At the r2SCAN+rVV10 level, monoclinic MgMo2Se7 in P21/c shows a calculated E_g of 0.95 eV.
At the r²SCAN level, triclinic InRhVO6 in P-1 shows a ΔE_f of -1.77 eV per atom.
At the r2SCAN+rVV10 level, β-V2O5 in P21/m shows a volume of 11.1 A^3/atom. In experiments on V2O5 (Pmmn), the volume is 12.91 Å³/atom (diffraction).
According to r2SCAN+rVV10, monoclinic GeBPO5 in P21/c (without spin polarization) has a volume of 12.7 A^3/atom.
At the r²SCAN level, monoclinic YMo4N5 in C2/m shows a crystallographic density D_x of 8.24 g cm⁻³, an E_hull (compound itself excluded from the hull) of 283 meV per atom, an E_coh of 5.63 eV per atom and a total DOS at the Fermi energy of 0.35 per eV per atom.
According to diffusion Monte Carlo on cohesion (with LDA's fixed nodes, against r2SCAN+rVV10), orthorhombic BaMgSe2 in Pnma has a DMC correction to the cohesive energy of -0.21 eV per atom.
According to r2SCAN+rVV10, hexagonal MgNiFeSnSe4 in P63mc (remark: the magnetic order is undecided) has a magnetic moment of 0.25 μ_B/atom.
According to r²SCAN, cubic Mg3MnNi4 in Im-3m has a magnetic moment of 0.68 μ_B/atom.
According to r²SCAN, tetragonal Zr3TaMoTc3C4 in P4mm has a magnetic moment of 0.00 μ_B/atom.
At the r2SCAN+rVV10 level, tetragonal CuNbO3(CO2) in P4mm shows a crystallographic density D_x of 3.63 g cm⁻³, an E_hull (compound itself excluded from the hull) of 283 meV per atom and an E_coh of 5.74 eV per atom.
At the r²SCAN level, cubic Mn4Be in Pm-3m shows a crystallographic density D_x of 5.20 g cm⁻³, an E_hull (compound itself excluded from the hull) of 483 meV per atom, an E_coh of 2.93 eV per atom and a total DOS at the Fermi energy of 0.82 per eV per atom.
At the r2SCAN+rVV10 level, tetragonal ZnGaSe2 in P4/nmm shows a crystallographic density D_x of 5.48 g cm⁻³, an E_hull (compound itself excluded from the hull) of 273 meV per atom, an E_coh of 3.01 eV per atom and a total DOS at the Fermi energy of 0.15 per eV per atom.
At the r2SCAN+rVV10 level, orthorhombic La3As4 in Fdd2 shows a volume of 27.0 A^3/atom.
According to r²SCAN, trigonal AgGeAsO6 in P312 has a ΔE_f of -1.06 eV per atom.
According to r²SCAN, tetragonal BaBe2N2(001) surface in I4/mcm has a surface energy of 0.84 J/m^2.
According to r²SCAN, monoclinic AlIr(OH)6 in P21 has a volume of 7.1 A^3/atom.
According to r2SCAN+U, triclinic Fe2O(SO4)2·6H2O in P-1 has a magnetic moment of 0.00 μ_B/atom.
At the r2SCAN+U level, Mn2O2(SO4) in R3m (remark: the magnetic order is undecided) shows a magnetic moment of 0.89 μ_B/atom.
At the r²SCAN level, Sn2Ge in Pnma shows a crystallographic density D_x of 5.55 g cm⁻³, an E_hull (compound itself excluded from the hull) of 34 meV per atom, an E_coh of 3.43 eV per atom and a total DOS at the Fermi energy of 0.01 per eV per atom.
At the r²SCAN level, orthorhombic Sr2Lu2O5 in Pbam shows a calculated minimum direct band gap of 3.65 eV.
According to r²SCAN, tetragonal Ba6AuScHf2Ge2O18 in I4/mmm has a crystallographic density D_x of 7.71 g cm⁻³, an E_hull (compound itself excluded from the hull) of 55 meV per atom and an E_coh of 5.83 eV per atom.
According to r²SCAN, trigonal ZrTa3Fe7Co in P3m1 has a crystallographic density D_x of 10.87 g cm⁻³, an E_hull (compound itself excluded from the hull) of 41 meV per atom, an E_coh of 5.68 eV per atom and a total DOS at the Fermi energy of 0.86 per eV per atom.
According to GGA-PBEsol, TiNi in P31m has a ΔE_f of -0.39 eV per atom. Measurements on TiNi (phase not stated) find a formation enthalpy of -66.53 kJ/mol, or -0.3448 eV/atom (298 K).
According to r2SCAN+U, triclinic Ti2NbO5 in P-1 has a ΔE_f of -3.06 eV per atom.